DFT results

Formula  Symmetry  System  Functional  Remark  Result  expt.
Na₄RuPtSb₄  C2/m  +1.5% uniaxial strain along [010]  MACE-MPA-0 (machine-learned potential)  -  volume per atom 26.0 Å^3/atom  -
Pb₂F₂ClBr  P4mm  -  DFT-PBE  without LO-TO splitting  maximum zone-center phonon frequency (no LO-TO splitting) 267 cm-1  -
ordered Sn₀.₂₅Si₀.₇₅C  P3m1  +1% biaxial strain in the (0001) plane  DFT-PBEsol  -  calculated minimum vertical band gap 2.494 eV  -
CuCl2  Fm-3m  -  GFN1-xTB (tight binding)  -  volume per atom 18.9 Å^3/atom  CuCl2 (C2/m): volume = 21.92 Å³/atom (diffraction)